DFT results

Calculations on La2Li2HfZrPt4 in C222 with SevenNet-0 (machine-learned potential) yield a shear modulus (Hill average) of 11.26 GPa, a Young's modulus (Hill average) of 32.31 GPa, a Poisson's ratio (Hill average) of 0.434, a longitudinal speed of sound in a polycrystal of 3.045 km/s, a transverse speed of sound in a polycrystal of 1.036 km/s and an elastic Debye temperature of 126.7 K.
Calculations on γ-MoC in P-6m2 (+1% uniaxial strain along [1-100]) with hybrid DFT (HSE06) yield a calculated band gap of 0.0 eV. As measured, unstrained MoC (phase not stated) has a band gap of 0 eV (a metal, no gap).
With MS1, we obtain for Ir$_4$MgZnAl$_2$ in No. 139 a calculated band gap of 0.0 eV.
With rSCAN, we obtain for HgGa$_2$S$_2$Se$_2$ in No. 1 (remark: doubtful: it includes the strain energy of another functional's geometry) an energy of formation of -0.7 eV/atom.
With MACE-MPA-0+D3(BJ) (machine-learned potential), we obtain for RbTlHg$_2$Sb$_2$ in No. 164 a shear modulus (Hill average) of 10.99 GPa, a Young's modulus (Hill average) of 29.02 GPa, an elastic constant C11 of 60.96 GPa, an elastic constant C12 of 33.88 GPa, an elastic constant C13 of 24.23 GPa and an elastic constant C33 of 20.38 GPa.
Calculations on Sr$_2$AgAuBi$_2$ in No. 115 (+2% uniaxial strain along [100]) with PET-OMat-S (machine-learned potential) yield a volume of 31 Å³/atom.
Calculations on LiGaSe2 in P-4m2 with hybrid DFT (HSE06) yield a calculated smallest direct gap of 2.357 eV. When LiGaSe2 (Pna21) is measured, the band gap is 3.66 eV (at 80 K, from the optical absorption edge, on a single crystal).
With DFT (r2SCAN), we obtain for rutile SnO2 in P42/mnm a density of 6.869 g/cm³, a mean distance to the nearest neighbour of 2.062 Å, a lattice constant a of 4.766 Å, a lattice constant c of 3.208 Å and a shortest distance from Sn to another atom of 2.062 Å. As measured, it has a density of 6.85 g/cm³ (rutile) and a = 4.74, c = 3.19 Å (rutile).
Calculations on Ag$_2$HgSiS$_3$Te in No. 8 (+2% biaxial strain in the (010) plane) with M08-SO yield a calculated smallest direct gap of 3.123 eV.
With PET-OMat-S (machine-learned potential), we obtain for YAgAl in No. 187 an energy of formation of -0.4 eV/atom.
With DFT (r2SCAN), we obtain for Hg$_2$PoTe in No. 123 (+2% uniaxial strain along [110]) a density of states within about 0.2 eV of the Fermi level of 0.601 states/eV per atom, a mean Fermi velocity of 7.423 10⁵ m/s, an energy relative to the unstrained cell of 2.477 meV/atom and a uniaxial stress, positive in tension of 1.214 GPa.
With rev-vdW-DF2, we obtain for Al3Se2S in P3m1 (on the lattice of Ga3Se2S) a bulk modulus of 35 GPa.